{"compound": "Cd3ZnTe4", "space_group": "Amm2", "system": "+3% uniaxial strain along [100]", "method": "HSE06", "computed lowest direct band-gap energy E_dir [eV]": 1.483, "total energy per atom referenced to zero strain [meV per atom]": 4.070, "applied uniaxial stress (σ > 0 for tension) [GPa]": 1.284}
{"compound": "MgZnS2", "space_group": "P3m1", "method": "HSE06", "computed lowest direct band-gap energy E_dir [eV]": 3.688}
{"compound": "Ag2ZnSnTe4", "space_group": "I-4", "system": "+2.25% biaxial strain in the (001) plane, other dimensions held", "method": "evGW0@r2SCAN", "computed lowest direct band-gap energy E_dir [eV]": 0.725}
{"compound": "Ca4SeTe3", "space_group": "Cmmm", "system": "+3% uniaxial strain along [010], other dimensions held", "method": "MN15-L", "computed lowest direct band-gap energy E_dir [eV]": 1.967}
{"compound": "cubic CeO2", "system": "+1% biaxial strain in the (111) plane", "expt.": "unstrained CeO2 (fluorite, Fm-3m): smallest direct gap 3.37 eV (powder, diffuse reflectance)", "method": "DD-r2SCANH", "computed lowest direct band-gap energy E_dir [eV]": 3.376}
{"compound": "Al3PAsSb", "space_group": "Cm", "method": "r2SCANh", "computed lowest direct band-gap energy E_dir [eV]": 1.665}
{"compound": "Sr2SbBr", "space_group": "R-3m", "method": "PBE0", "computed lowest direct band-gap energy E_dir [eV]": 2.217}
{"compound": "Ge2O3", "space_group": "P2_1/c", "method": "ωB97X", "computed lowest direct band-gap energy E_dir [eV]": 8.053}